First-principles data

HSE06 predicts that Ga2Ge2Lu (I4/mmm) has a calculated energy band gap of 0.00 eV.

r²SCAN gives SnPb2SSe2 (P-3m1) a density of 7.193 g/cm^3, a mean nearest-neighbour distance of 3.005 Å, a cell parameter a of 4.285 Å, a unit cell dimension c of 10.50 Å and a mean bond length between the Sn site and its 6 nearest neighbours of 3.013 Å.

MS2 predicts that GaO2PS2 (P1) (remark: doubtful: it includes the strain energy of another functional's geometry) has a formation enthalpy of -1.31 eV/atom.

LDA predicts that Au3InSnBi (R3) has a calculated energy band gap of 0.00 eV.

MACE-MPA-0 (machine-learned potential) gives AlBGa2Sb4 (P3m1) ((0001) in-plane biaxial strain of +2%) an energy relative to the unstrained structure of 7.286 meV atom⁻¹ and a ⟨σ∥⟩ (tension positive) of 2.123 GPa.

PBEsol gives Na4Se3S (P3m1) (remark: doubtful) a hole eff. mass (directional harmonic avg.) of 0.552 m₀.

PBEsol predicts that Mo4AlGeC2 (P-6m2) has an atomic volume of 13.1 A^3/atom.

r²SCAN gives Ba3O8Sb2 (R-3m) (keeping the Ba3As2O8 lattice) a lowest ω_opt(Γ) (< 0 if imaginary) of -41.68 cm⁻¹, a ⟨ε∞⟩ of 3.667, an isotropically averaged refractive index n(λ → ∞) of 1.915 and a ne − no of 0.054.

HSE06 predicts that CdCu2Zr (Fm-3m) (keeping the ZrCu2Ga lattice) has a D(E) averaged from about 0.2 eV below to about 0.2 eV above EF of 0.241 states/eV per atom and a mean Fermi velocity ⟨vF⟩ of 6.935 10⁵ m/s.

PBEsol gives CsKSeF6 (P312) an arithmetic mean of the Voigt and Reuss shear moduli of 6.37 GPa, a Hill Young's modulus EH of 16.92 GPa, a c11 of 31.91 GPa, a c12 of 20.17 GPa and a c13 of 10.67 GPa.

WC gives P4SiTl2Zn (I-42m) a c13 of 52.32 GPa, a c33 of 96.35 GPa, a c44 of 45.83 GPa, a polycrystalline Poisson's ratio ν (Hill average) of 0.281, a vL (polycrystal) of 4.444 km/s and a polycrystalline shear wave velocity of 2.451 km/s.

PBEsol+D3 predicts that AlAs3Ga3P (Pmm2) (+0.75% [010] uniaxial strain) has an energy relative to the unstrained structure of 0.441 meV atom⁻¹ and a longitudinal stress in uniaxial tension (+) or compression (−) of 0.843 GPa.

HSE06 gives hexagonal La2O3 (P-3m1) a calculated energy band gap of 5.31 eV. Measurements on it find a band gap of 6.0 eV (indirect, approximate).

LDA predicts that tetragonal HfO2 has an atomic volume of 10.6 A^3/atom. In experiments on HfO2 (P21/c), the volume is 11.53 Å³/atom (diffraction).

HSE06 predicts that YSc2GaC (P4/mmm) has a D(E) averaged from about 0.2 eV below to about 0.2 eV above EF of 0.092 states/eV per atom.

HSE06 gives CsNO2 (Imm2) a calculated minimum direct band gap of 4.615 eV.

OFR2 gives CsS2Sc (P-3m1) a formation enthalpy of -1.85 eV/atom.

MACE-MPA-0 (machine-learned potential) predicts that Br6CdLi2Sn (R3) ((10-10) in-plane biaxial strain of +1.5%, no out-of-plane cell relaxation) (remark: without LO-TO splitting) has a highest-frequency Γ mode without LO–TO splitting of 204 cm⁻¹.

PET-OMat-S (machine-learned potential) gives AgGaSe2 (P-4m2) (+0.8% uniaxial strain along [110]) a κl,avg (300 K) of 2.006 W/(m·K), an in-plane (⊥ c) lattice thermal conductivity at 300 K of 2.248 W/(m·K), a c-axis lattice thermal conductivity at 300 K of 1.522 W/(m·K) and a mean phonon thermal conductivity κph at 300 K, excluding phonon-isotope scattering of 2.019 W/(m·K). In experiments on unstrained AgGaSe2 (I-42d), the thermal conductivity is 1.1 W/(m K) (single crystal, in the basal plane) and the thermal conductivity is 1 W/(m K) (single crystal, along c). In experiments on unstrained AgGaSe2 (I-42d), the thermal conductivity is 1.1 W/(m K) (295 K, earlier value).

PBEsol predicts that Ti6Zn2Al3In (I4mm) has an incompressibility of 119 GPa.

HSEsol+SOC gives NbO4Y (P2/c) an atomic volume of 11.8 A^3/atom. In the lab, NbO4Y (C2/c) shows a volume of 12.36 Å³/atom (diffraction).

GW (G0W0@r²SCAN) gives InGaAlP3 (C2221) a calculated minimum direct band gap of 2.242 eV.

PBEsol+SOC predicts that BaN2Ti (P4/nmm) (remark: doubtful: it includes the strain energy of another functional's geometry) has a formation enthalpy of -1.45 eV/atom.

r²SCAN gives Co4Ni (I4/m) an atomic volume of 10.7 A^3/atom.

PET-OMat-S (machine-learned potential) predicts that Co4NiPdY6 (I4/mmm) (uniaxial [100] strain of +2.4%, laterally clamped) has a lowest ω_opt(Γ) (< 0 if imaginary) of 57.90 cm⁻¹.

PBEsol gives AlB2-type B2Cr ((11-20) in-plane biaxial strain of +1.5%) an atomic volume of 7.5 A^3/atom. In experiments on unstrained B2Cr (P6/mmm), the volume is 7.82 Å³/atom (diffraction).

TASK predicts that CdCl6Rb2Sn (R-3) has a me* of 0.40 m₀.

MS-PBEl gives BaCa2P2 (P-3m1) (+1.5% uniaxial strain along [11-20]) an energy relative to the unstrained structure of 1.168 meV atom⁻¹ and a longitudinal stress in uniaxial tension (+) or compression (−) of 0.809 GPa.

mBEEF gives K2S4SiZn (I-4) a formation enthalpy of -1.17 eV/atom.

PBEsol predicts that Cd3MgS3Te (R3m) has a me* of 0.14 m₀.

LDA predicts that PbPdS4 (C2/m) has an incompressibility of 67 GPa.

r²SCAN gives As2Na4Sr (R-3m) a me* of 0.12 m₀.